trigonal ordered In$_{0.5}$Ga$_{0.5}$Sb (space group P3m1), biaxially strained by -3% in the (10$\bar{1}$0) plane, cell otherwise fixed; PET-MAD-S 1.6 (machine-learned potential) (remark: without LO-TO splitting); top zone-centre optical mode 225 cm^-1
rhombohedral AlBNAs (space group R3m), biaxially strained by -2.25% in the (0001) plane, cell otherwise fixed; DFT-PBEsol (remark: without LO-TO splitting); top zone-centre optical mode 856 cm^-1
Co12ZnAl3 (space group P4/mmm); PET-OMat-S (machine-learned potential) (remark: without LO-TO splitting); top zone-centre optical mode 342 cm^-1
tetragonal Ga$_{3}$NAs$_{2}$ (space group I$\bar{4}$m2); DFT-PBE (remark: without LO-TO splitting); top zone-centre optical mode 422 cm^-1
zinc-blende InAs (space group F-43m); AM05 (remark: without LO-TO splitting); top zone-centre optical mode 212 cm^-1 [measured: highest zone-centre phonon = 214.8 cm⁻¹]
trigonal InGaAlN$_{3}$ (space group P3m1), -0.75% isotropic strain within the (11$\bar{2}$0) plane; DFT-PBE (remark: without LO-TO splitting); top zone-centre optical mode 635 cm^-1
HfNb3O8 (space group Pmmm); MACE-MPA-0 (machine-learned potential) (remark: without LO-TO splitting); top zone-centre optical mode 627 cm^-1
HfGeO4 (space group Cmmm), -1.5% biaxial strain in the (001) plane; SevenNet-l3i5 (machine-learned potential) (remark: without LO-TO splitting); top zone-centre optical mode 791 cm^-1
MnFePtNi9 (space group P4mm); MACE-MPA-0 (machine-learned potential) (remark: without LO-TO splitting); top zone-centre optical mode 258 cm^-1
Pd2Au (space group Immm), +2.25% shear strain between [100] and [010]; EAM (force field) (remark: without LO-TO splitting); top zone-centre optical mode 167 cm^-1
orthorhombic TiNbCrN$_{3}$ (space group Imm2); PET-OMat-S (machine-learned potential) (remark: without LO-TO splitting); top zone-centre optical mode 575 cm^-1
tetragonal RuNi (space group P4/mmm); SevenNet-l3i5 (machine-learned potential) (remark: without LO-TO splitting); top zone-centre optical mode 233 cm^-1
Cr2MoO9 (space group Cmmm); PET-MAD-S 1.6 (machine-learned potential) (remark: without LO-TO splitting); top zone-centre optical mode 843 cm^-1
2H-AlP, ε_[1$\bar{1}$00] = +1%, uniaxial; DFT-PBEsol (remark: without LO-TO splitting); top zone-centre optical mode 430 cm^-1
rhombohedral Sb$_{2}$Te$_{3}$ (space group R$\bar{3}$m), ε_[11$\bar{2}$0] = +4.5%, uniaxial; PBE+D3(BJ) (remark: without LO-TO splitting); top zone-centre optical mode 161 cm^-1 [measured: unstrained Sb2Te3 (rhombohedral, R-3m): highest zone-centre phonon = 165 cm⁻¹ (Raman spectroscopy)]
trigonal InAl$_{2}$As$_{3}$ (space group P3m1); PBE+D3(BJ) (remark: without LO-TO splitting); top zone-centre optical mode 370 cm^-1
trigonal ScAlP$_{2}$ (space group P3m1); DFT-PBEsol (remark: without LO-TO splitting); top zone-centre optical mode 387 cm^-1
trigonal MnI$_{2}$ (space group P$\bar{3}$m1), external pressure of 4 GPa; rev-vdW-DF2 (remark: not the ground state; without LO-TO splitting); top zone-centre optical mode 194 cm^-1
tetragonal TaAs (space group I4$_{1}$md), biaxially strained by +1.6% in the (001) plane, cell otherwise fixed; PET-OMat-S (machine-learned potential) (remark: without LO-TO splitting); top zone-centre optical mode 238 cm^-1 [measured: TaAs (I41md): highest zone-centre phonon = 261 cm⁻¹ (at room temperature, by polarised Raman scattering, on a single crystal)]
trigonal ordered MgPb$_{2}$S$_{2.5}$Se$_{0.5}$ (space group P3m1); PET-OMat-S (machine-learned potential) (remark: without LO-TO splitting); top zone-centre optical mode 327 cm^-1
monoclinic Li$_{5}$SbO$_{5}$ (space group C2/m), ε_[001] = -1.5%, uniaxial; DFT-PBEsol (remark: without LO-TO splitting); top zone-centre optical mode 696 cm^-1
orthorhombic MgCl$_{2}$ (space group Pnnm); DFT (LDA) (remark: without LO-TO splitting); top zone-centre optical mode 328 cm^-1
TaSi2 (space group I4/mmm); DFT-PBE (remark: without LO-TO splitting); top zone-centre optical mode 338 cm^-1
cubic WO$_{3}$ (space group Pm$\bar{3}$m), biaxially strained by +2.4% in the (001) plane, cell otherwise fixed; DFT-PBEsol (remark: without LO-TO splitting); top zone-centre optical mode 562 cm^-1